DFT results

[DFT (PBEsol)] TaMn2B4 in Immm, orthorhombic, Ga_B (3-fold site), 1 out of 20: substitution energy = 4.23 eV
[r2SCAN meta-GGA] Y7Pt3 in P63mc, hexagonal, C_i[0], supercell of 40 atoms: density of states within about 0.4 eV of the Fermi level = 1.207 states/eV per atom
[r2SCAN meta-GGA] V8Ir(100) in I4/mmm, tetragonal, 17.8 Å thick layer: surface energy = 3.12 J/m²
[DFT (PBEsol)] Ti2WCo3Ge3 in Amm2: volume = 13.2 Å³ per atom
[OFR2] Ta5Ga2C3 in R-3m, rhombohedral, Si_Ga, 1 out of 8 (remark: doubtful: it includes the strain energy of another functional's geometry): substitution energy = 0.24 eV
[PET-OMat-S (machine-learned potential)] PdWP2 in P63/mmc, hexagonal: formation energy = -0.37 eV per atom
[SCAN+rVV10] Pt3Sn2SeS9 in Cm, monoclinic, 2D sheet, 2-layer stack (remark: doubtful): ionization potential = 6.16 eV
[DFT-LDA] BaZn2AlGe(100) in I4mm, tetragonal, 6.7 Å thick layer: density of states within about 0.2 eV of the Fermi level = 0.401 states/eV per atom
[EAM (force field)] AgCu7 in P4/mmm, tetragonal (remark: without LO-TO splitting): highest zone-center phonon frequency = 257 cm⁻¹
[HSE06 hybrid DFT] Mg6Bi2N in Fm-3m, (111) surface, 15.6 Å film: work function = 3.41 eV
[r2SCAN meta-GGA] Co4PdNi in P-6m2, hexagonal: density of states within about 0.2 eV of the Fermi level = 0.597 states/eV per atom, spin polarisation near the Fermi level = -54.09 %, shear modulus (Hill average) = 99.45 GPa, Young's modulus (Hill average) = 258.1 GPa, elastic constant C11 = 360.9 GPa, elastic constant C12 = 154.9 GPa
[r2SCAN+rVV10] Bi2O2Te in I4/mmm, Pt substituting for Bi, 1 in 10 (remark: doubtful: it includes the strain energy of another functional's geometry): substitution energy = 1.54 eV
[SevenNet-l3i5+D3(BJ) (machine-learned potential)] In8Te2Se3S3 in Cm, monoclinic, 2D sheet, layer count 1: cleavage energy = 0.25 J/m²
[DFT (PBEsol)] monoclinic ZrO2 in P21/c, Ru substituting for Zr, 25% Ru (remark: doubtful): computed widest gap near the Fermi level = 0.831 eV [experiment: undoped ZrO2 (P21/c): band gap 5.5 eV]
[DFT-LDA] 1T-SiTe2 in P-3m1: density of states within about 0.4 eV of the Fermi level = 0.484 states/eV per atom
[DFT (PBEsol)] ZrPdGe in P21/m, monoclinic: density of states within about 0.4 eV of the Fermi level = 0.357 states/eV per atom, shear modulus (Hill average) = 85.10 GPa, Young's modulus (Hill average) = 218.3 GPa, Poisson's ratio (Hill average) = 0.283, longitudinal speed of sound in a polycrystal = 5.608 km/s, transverse speed of sound in a polycrystal = 3.086 km/s
[DFT (PBEsol)] Fe3N2 in Pnma (remark: without LO-TO splitting): highest zone-center phonon frequency = 577 cm⁻¹
[MS1] La2AgAuSi2 in C2/m, monoclinic (remark: doubtful: it includes the strain energy of another functional's geometry): formation energy = -0.71 eV per atom
[r2SCAN meta-GGA] VAu3 in I4/mmm, Ag substituting for Au (site 1 of 2), 1 in 24: substitution energy = 0.22 eV
[HSE06 hybrid DFT] Nb14RuPt in Cmmm, orthorhombic, H_i[0], supercell of 32 atoms: density of states within about 0.4 eV of the Fermi level = 0.717 states/eV per atom
[HSE12s] Zr3SiO in Cmcm: density of states within about 0.2 eV of the Fermi level = 0.276 states/eV per atom
[DFT (PBEsol)] ScPt2Si in Cmcm: density of states within about 0.2 eV of the Fermi level = 0.282 states/eV per atom
[optPBE-vdW] Pt2AuTe3 in P-3m1, Se substituting for Te, 1 in 18: density of states within about 0.4 eV of the Fermi level = 0.403 states/eV per atom
[r2SCAN meta-GGA] CaPd2PAs in I4mm, tetragonal, Si_As, 1 out of 9: density of states within about 0.4 eV of the Fermi level = 0.384 states/eV per atom
[OFR2] full-Heusler MnCo2Si, Sc_Co, 1 out of 16: density of states within about 0.4 eV of the Fermi level = 0.305 states/eV per atom, net spin moment of the cell = 40 μB, largest spin moment on one atom = 3.095 μB
[vdW-DF-C09] distrontium cuprate in Immm, orthorhombic, vanadium-on-Sr substitution, 1 out of 10 (remark: doubtful: the cells may be in different spin or electronic states, so their differences needn't come from the stated change): density of states within about 0.4 eV of the Fermi level = 0.216 states/eV per atom
[r2SCAN meta-GGA] SrLa2Cu6(10-10) in P6/mmm, hexagonal, 12.8 Å thick layer: density of states within about 0.2 eV of the Fermi level = 0.727 states/eV per atom
[r2SCAN meta-GGA] La3NTeSe(110) in P21/m, monoclinic, 7.6 Å thick layer: work function = 2.46 eV
[HSE06 hybrid DFT] Mg2Cd2Zn4Te5Se3 in Pm, monoclinic: formation energy = -0.78 eV per atom
[HSE06 hybrid DFT] Sc3Te4 in Cmmm, orthorhombic, v_Sc[0] (site 2 of 2), supercell of 28 atoms: density of states within about 0.4 eV of the Fermi level = 0.166 states/eV per atom
[MS-PBEl] TaWMo in I4mm, (110) surface, 13.5 Å film: computed band gap = 0.00 eV
[r2SCAN+rVV10] ordered Sc0.875Al0.125N in P2/m, monoclinic, As_N (site 3 of 4), 1 out of 16: substitution energy = 5.24 eV